MACE-MPA-0+D3(BJ) (machine-learned potential) gives YOBiS2 (P4/nmm) (remark: without LO-TO splitting) a highest-frequency Γ mode without LO–TO splitting of 513 cm^-1.

PET-OMat-S (machine-learned potential) gives PbZnSeTe (R3m, no. 160) (remark: doubtful: this method may have relaxed the cell to another structure than the given one; without LO-TO splitting) a highest-frequency Γ mode without LO–TO splitting of 163 cm^-1.

PBEsol gives RhPtAl2 (P4/mmm, no. 123) (remark: without LO-TO splitting) a highest-frequency Γ mode without LO–TO splitting of 390 cm^-1.

MACE-MPA-0+D3(BJ) (machine-learned potential) gives HfZrTi2S8 (Pm, no. 6) (remark: without LO-TO splitting) a highest-frequency Γ mode without LO–TO splitting of 345 cm^-1.

PET-OMAD-S (machine-learned potential) predicts that MgPbAs2 (P3m1) (remark: without LO-TO splitting) has a highest-frequency Γ mode without LO–TO splitting of 312 cm^-1.

PBEsol gives Ba2BiSbO6 (R-3) (remark: without LO-TO splitting) a highest-frequency Γ mode without LO–TO splitting of 656 cm^-1.

PBE gives fluorite CdF2 (+2.4% biaxial strain in the (111) plane) (remark: without LO-TO splitting) a highest-frequency Γ mode without LO–TO splitting of 284 cm^-1. In the lab, unstrained CdF2 (Fm-3m) shows a highest zone-centre phonon of 315 cm⁻¹ (300 K, Raman scattering).

LDA predicts that a two-dimensional structure of VS2 (+0.75% uniaxial strain in its plane, at right angles to a shortest lattice vector) (remark: without LO-TO splitting) has a highest-frequency Γ mode without LO–TO splitting of 458 cm^-1.

PET-OMat-S (machine-learned potential) predicts that Li4AuInGe2 (R-3m, no. 166) (remark: without LO-TO splitting) has a highest-frequency Γ mode without LO–TO splitting of 347 cm^-1.

PBE gives GeSiO4 (P-42_1m, no. 113) (remark: without LO-TO splitting) a highest-frequency Γ mode without LO–TO splitting of 847 cm^-1.

PBE predicts that NbCo2Ga (P4/mmm, no. 123) (remark: without LO-TO splitting) has a highest-frequency Γ mode without LO–TO splitting of 245 cm^-1.

PET-OMat-S (machine-learned potential) predicts that CaPd2As2 (I4/mmm, no. 139) (-3% biaxial strain in the (001) plane) (remark: without LO-TO splitting) has a highest-frequency Γ mode without LO–TO splitting of 222 cm^-1.

PBE predicts that 3C-SiC (+1% biaxial strain in the (001) plane) (remark: without LO-TO splitting) has a highest-frequency Γ mode without LO–TO splitting of 764 cm^-1. As measured, unstrained SiC (3C (zinc blende), F-43m) has a highest zone-centre phonon of 797.5 cm⁻¹ (292 K, FTIR reflectance).

PBE+D3(BJ) gives W4SeS7 (R3m, no. 160) (-1% biaxial strain in the (0001) plane) (remark: without LO-TO splitting) a highest-frequency Γ mode without LO–TO splitting of 431 cm^-1.

SevenNet-0 (machine-learned potential) predicts that CoVTe4 (Cmmm, no. 65) (remark: without LO-TO splitting) has a highest-frequency Γ mode without LO–TO splitting of 181 cm^-1.

PBEsol gives tetragonal rutile VO2 (remark: without LO-TO splitting) a highest-frequency Γ mode without LO–TO splitting of 697 cm^-1. As measured, VO2 (low-temperature phase, P21/c) has a highest zone-centre phonon of 710 cm⁻¹ (infrared-active, E perpendicular to a_m, infrared spectroscopy).

PET-MAD-S 1.6 (machine-learned potential) predicts that Sn3Pb5Si4 (P3m1, no. 156) (remark: doubtful: it relaxed to a cell whose proportions differ from the given one's by over 8%; without LO-TO splitting) has a highest-frequency Γ mode without LO–TO splitting of 461 cm^-1.

PET-MAD-S 1.6 (machine-learned potential) predicts that cubic ScN (+0.8% biaxial strain in the (001) plane) (remark: without LO-TO splitting) has a highest-frequency Γ mode without LO–TO splitting of 378 cm^-1. In experiments on ScN (Fm-3m), the highest zone-centre phonon is 340.7 cm⁻¹ (film, spectroscopic ellipsometry).

PET-OMat-S (machine-learned potential) predicts that PbSiGe2 (R3m, no. 160) (remark: without LO-TO splitting) has a highest-frequency Γ mode without LO–TO splitting of 347 cm^-1.

r2SCAN predicts that zinc-blende MnN (F-43m, no. 216) (+2% biaxial strain in the (110) plane, other dimensions held) (remark: without LO-TO splitting) has a highest-frequency Γ mode without LO–TO splitting of 519 cm^-1.

PET-OMat-S (machine-learned potential) predicts that TlSe (I4/mcm, no. 140) (remark: without LO-TO splitting) has a highest-frequency Γ mode without LO–TO splitting of 180 cm^-1.

MACE-MPA-0+D3(BJ) (machine-learned potential) predicts that InGaSSe (P3m1) (+3.6% biaxial strain in the (0001) plane) (remark: without LO-TO splitting) has a highest-frequency Γ mode without LO–TO splitting of 273 cm^-1.

PET-OMat-S (machine-learned potential) gives Co2Pt2SiGe (P3m1, no. 156) (remark: without LO-TO splitting) a highest-frequency Γ mode without LO–TO splitting of 376 cm^-1.

PBEsol gives Pb2SSe (P-4m2, no. 115) (remark: without LO-TO splitting) a highest-frequency Γ mode without LO–TO splitting of 197 cm^-1.